Simulation summary

At the DFT (r2SCAN) level, the (011) facet of CaAgF5 (space group P-1) shows an E_vac − E_VBM of 7.96 eV.
According to r²SCAN+U+rVV10, Cs3CoI5 (space group Pnma) has a largest atom-resolved magnetic moment of 2.58 μB, a saturation magnetisation μ_0M_s of 0.00 T and a min(E_non-FM) − EFM of -1 meV per magnetic atom.
Experimentally, ZnGa2Te4 (alloy, I-42m) has a bulk modulus of 39.8 GPa (295 K, diamond-anvil X-ray diffraction to 12.1 GPa). At the HSE06+D3 level, defect chalcopyrite ZnGa2Te4 shows a K_HSE06 of 40 GPa, a HSE06 shear modulus G of 25 GPa, a HSE06 Young's modulus of 62 GPa, a mean sound speed of 2.291 km/s and a smallest directional shear modulus of 15.5 GPa.
At the a photovoltaic cell's simulation (drift-diffusion, with HSE06's gap and AMSET on r²SCAN's bands) level, Sc3InS6 (space group R3) shows a PV cell efficiency (lamp illumination) of 0.97 %, a fill factor (FF) under the lamp of 80 %, a short-circuit photocurrent normalised to incident optical power from the lamp of 10 mA/W and an open-circuit voltage under lamp illumination of 1.19 V.
According to DFT (r2SCAN), Fe6Al2B (space group P-62m) has a ΔEf of -0.17 eV/atom.
According to DFT (r2SCAN), the (01-12) facet of LiSr3RuO6 (space group R-3c) has an E_vac − E_VBM of 3.05 eV.
At the DFT (HSE06) level, Li2VF5 (space group C2/c) shows a HSE06 starting-point band gap for G0W0 of 3.75 eV.
According to DFT (r2SCAN), Mn2Pd9Bi (space group P4/mmm) has a shear modulus of 49 GPa and a Young modulus of 133 GPa.
According to DFT (r2SCAN), Mo6Fe7 μ phase has a noncollinear (NCL) energy gain ΔE vs. the lowest collinear (CL) state of 0.0 meV per magnetic atom, an energy gain of noncollinear order at fixed geometry of 0.0 meV per magnetic atom, an energy gain of noncoplanar order over the lowest coplanar or collinear state of 0.0 meV per magnetic atom, an energy gain of the lowest magnetic state found (collinear or noncollinear) over the trial's own order of 0.0 meV per magnetic atom, a net magnetic moment per magnetic atom with unconstrained spin directions of 0.00 μB and a magnetization allowing for noncollinear spins of 0.00 T.
At the DFT (r2SCAN) level, Rb2CuVS4 (space group Fddd) shows a magnetic moment of 0.00 μB/atom.
According to DFT (r2SCAN), TiFe5 (space group P-3m1) has a calculated density of 7.44 g cm⁻³, a signed distance to the hull of all other phases (positive above) of 28 meV/atom, a cohesive energy of 4.75 eV/atom and a D(EF) of 0.80 per eV per atom.
According to r²SCAN+U, Mn2AsO2(PO4) (space group Pnma) has a calculated density of 4.03 g cm⁻³ and a signed distance to the hull of all other phases (positive above) of 55 meV/atom.
At the DFT (r2SCAN) level, the (011) facet of HfSbTe (space group Immm) shows a surface energy per unit area of 0.47 J m⁻².
According to r²SCAN+U, Cs6Ni5F16 (space group Cmce) has an atomic volume of 17.9 Å^3/atom.
According to DFT (r2SCAN), Ca2(O2)F2 (space group Cmce) has a magnetic moment of 0.00 μB/atom.
At the DFT (r2SCAN) level, the (010) facet of CrB-type WB shows a surface energy per unit area of 2.61 J m⁻².
According to DFT (r2SCAN), Cs2SiO2(OH)2 (space group C2/c) has an atomic volume of 16.7 Å^3/atom.
At the DFT (r2SCAN) level, the (211) facet of alpha-LiMgP (remark: perhaps lowered by a distortion) shows a surface energy per unit area of 0.16 J m⁻².
At the DFT (r2SCAN) level, FeB-type ThSi shows a magnetic moment of 0.00 μB/atom.
At the r²SCAN+rVV10 level, CsPr2Ag3Te5 (space group Cmcm) shows a shear modulus of 19 GPa and a Young modulus of 48 GPa.
At the DFT (r2SCAN) level, SrRu3O9 (space group C2/m) shows a ΔEf of -1.27 eV/atom.
Measurements on SrCl2 (Fm-3m) find a volume of 28.30 Å³/atom (diffraction). According to DFT (r2SCAN), fluorite-type SrCl2 (space group Fm-3m) has an atomic volume of 28.5 Å^3/atom.
Experiment gives SrFeO3 (Pm-3m) a bulk modulus of 146 GPa. At the DFT (r2SCAN) level, perovskite SrFeO3 shows a K0 of 156 GPa.
At the DFT (r2SCAN) level, KGa3 (space group I-4m2) shows a calculated density of 4.34 g cm⁻³, a signed distance to the hull of all other phases (positive above) of -10 meV/atom and a cohesive energy of 2.57 eV/atom.